compound	space group	functional	result	lab value
NbWSi4	Amm2	r²SCAN	longest Si–X distance (X = first-shell neighbor) 3.306 Å	-
Pr3Ni20Ge6	Fm-3m	PBE	lattice parameter a 11.74 Å	-
SrCaSnZrO6	F-43m	r²SCAN	crystallographic density D_x 5.272 g cm⁻³	-
Sb2Te3	R-3m	vdW-DF-cx	VRH shear modulus G 27.46 GPa; Young's modulus (Voigt–Reuss–Hill average) 68.90 GPa; elastic stiffness constant C11 86.38 GPa; elastic stiffness constant C12 23.00 GPa; elastic stiffness constant C13 34.83 GPa; elastic stiffness constant C33 64.01 GPa	shear modulus 18 GPa (polycrystal, 300 K, resonant ultrasound), Young's modulus 45 GPa (polycrystal, 300 K, resonant ultrasound)